Calculated properties

crystal; space group; case; method; remark; result; lab value
Ba2CoNaN; P4/mmm; -; PET-OMat-S (machine-learned potential); -; "GH 15.90 GPa; Hill Young's modulus EH 42.50 GPa; elastic modulus C11 76.62 GPa; elastic modulus C12 9.07 GPa; elastic modulus C13 16.87 GPa; elastic modulus C33 185.4 GPa"; -
C12H36Cl12O6S6Tc3; P-1, No. 2; -; rVV10; doubtful; orientationally averaged effective hole mass (harmonic average) 6.811 m0; -
In3AsSb2; P-3m1, No. 164; P3m1 ordering, 33% unlike pairs; DFT-r2SCAN; doubtful: a label or description may not fit the structure that was computed; E_f -0.08 eV/atom; -
NbAl2BaO6; I-42m, No. 121; -; MACE-MPA-0 (machine-learned potential); -; lowest optical-branch frequency at the BZ center (negative for an imaginary mode) -285.3 cm⁻¹; -
NbHfF6; Fm-3m, No. 225; -; LAK; -; calculated energy band gap 0.00 eV; -
TiLa2SrO6; R-3, No. 148; lattice parameters set to SrLa2SnO6 values; DFT-r2SCAN; -; "elastic modulus C13 20.70 GPa; elastic modulus C33 151.7 GPa; elastic modulus C44 37.13 GPa; Poisson's ratio (Hill) 0.244; polycrystalline longitudinal elastic wave velocity vl 5.140 km s⁻¹; shear sound speed (polycrystalline) 2.989 km s⁻¹"; -
vacancy-ordered double perovskite Cs2PtBr6; Fm-3m; -; DFT-PBEsol; -; "GH 6.51 GPa; Hill Young's modulus EH 16.33 GPa; elastic modulus C11 17.56 GPa; elastic modulus C12 7.85 GPa; elastic modulus C44 7.92 GPa"; -
PtPdSi; P4/nmm, No. 129; -; DFT-PBEsol; -; calculated energy band gap 0.00 eV; -
Sn2HfF8; C2/m; -0.75% biaxial strain in the (001) plane; rev-vdW-DF2; -; calculated minimum vertical band gap 4.006 eV; -
ScLaY2S6; C2/m, No. 12; -; SevenNet-0 (machine-learned potential); -; K0 63 GPa; -
IrCo3Au4Te8; R-3m, No. 166; -; PBEsol+DMFT; -; "largest long-lived d-shell local moment in the paramagnetic state 0.151 μ_B; maximum equal-time d-shell moment 1.317 μ_B; quasiparticle mass enhancement 1.193"; -
Sc4Te3Se; Cmmm, No. 65; -; DFT-PBEsol; -; V/N 23.2 Å3/atom; -
HgCdPb2Se4; P3m1, No. 156; -; DFT-r2SCAN; -; E_f -0.47 eV/atom; -
TiCoSi; Pnma; at 8 GPa; DFT-r2SCAN; -; "unit cell dimension a 6.012 angstrom; b-axis length 3.645 angstrom; unit cell dimension c 6.751 angstrom; ρ 6.056 g/cm3; mean nearest-neighbour (NN) spacing 2.350 angstrom; shortest bond length from Si to its first coordination sphere 2.241 angstrom"; TiCoSi (Pnma): a = 6.1 Å (powder, Guinier X-ray diffraction, on the paper's own axes)
Cd5S2Se3; I4/mmm; -2.4% uniaxial strain along [001]; DFT-HSE06; -; calculated minimum vertical band gap 1.335 eV; -
In2AsP; P4/mmm, No. 123; shear strain of +2.25% between the [001] and [110] directions; DFT-HSE06; -; "DOS near EF (about ±0.2 eV) 0.427 states/eV per atom; ⟨vF⟩ 7.796 10⁵ m/s"; -